{"formula": "orthorhombic PbVBO4", "sg": "Cmce", "xc": "PBE+U", "largest spin moment on one atom [μB]": 1.910}
{"formula": "V4GaS8", "sg": "F-43m", "case": "+2.4% uniaxial strain along [001]", "xc": "DFT-LDA", "largest spin moment on one atom [μB]": 1.222, "lab value": "unstrained V4GaS8 (rhombohedral lacunar spinel, R3m): ordered moment = 0.22 μB (for V, 1.5 K, powder neutron diffraction)"}
{"formula": "tetragonal Sr2TiMnO6", "sg": "P4/mmm", "case": "biaxially strained by -1.6% in the (001) plane", "xc": "GGA-PBEsol", "remark": "not the ground state", "largest spin moment on one atom [μB]": 2.548, "energy relative to the unstrained cell [meV/atom]": 7.591, "mean in-plane stress, positive in tension [GPa]": -6.765}
{"formula": "rhombohedral K6V6NiO14", "sg": "R-3", "xc": "PBE+U", "largest spin moment on one atom [μB]": 1.770}
{"formula": "orthorhombic MnIO4", "sg": "Pnma", "xc": "PBE+U", "largest spin moment on one atom [μB]": 3.920}
{"formula": "orthorhombic HfZrTi2Se8", "sg": "Pmm2", "xc": "PW91", "largest spin moment on one atom [μB]": 0.376}
{"formula": "tetragonal Rb2K4Mn2O5", "sg": "P4_2/mnm", "xc": "PBE+U", "largest spin moment on one atom [μB]": 4.400}
{"formula": "ilmenite-type MnSnO3", "sg": "R-3", "case": "-3% biaxial strain in the (0001) plane", "xc": "GGA-PBEsol", "largest spin moment on one atom [μB]": 3.964, "energy relative to the unstrained cell [meV/atom]": 20.17, "mean in-plane stress, positive in tension [GPa]": -9.094}
{"formula": "Sr4Fe9O17", "sg": "C2", "xc": "r²SCAN", "largest spin moment on one atom [μB]": 4.070}
{"formula": "tetragonal lithium manganese(II) phosphate (LiMnPO4)", "sg": "I-4", "xc": "r²SCAN0", "largest spin moment on one atom [μB]": 4.589, "lab value": "LiMnPO4 (olivine, Pnma): ordered moment = 5.2 μB (for Mn, neutron diffraction)"}
{"formula": "hexagonal YZr2Co13C2", "sg": "P6/mmm", "xc": "GGA-PBE", "largest spin moment on one atom [μB]": 1.500}
{"formula": "orthorhombic Cs2CrMnF10", "sg": "Pmc2_1", "xc": "r²SCAN", "largest spin moment on one atom [μB]": 2.790}
{"formula": "orthorhombic VOTe", "sg": "Cmmm", "xc": "GGA-PBE", "remark": "doubtful", "largest spin moment on one atom [μB]": 1.481}
{"formula": "orthorhombic Mn2SnS4", "sg": "Cmmm", "case": "biaxially strained by -2.4% in the (001) plane", "xc": "GGA-PBEsol", "largest spin moment on one atom [μB]": 4.001, "energy relative to the unstrained cell [meV/atom]": 8.160, "mean in-plane stress, positive in tension [GPa]": -2.827}
{"formula": "Y2NiTiO6", "sg": "P21/c", "xc": "r²SCAN", "largest spin moment on one atom [μB]": 1.660}
{"formula": "tetragonal Sr2NiTeO6", "sg": "I4/m", "xc": "GGA-PBE", "remark": "not the ground state", "largest spin moment on one atom [μB]": 1.525}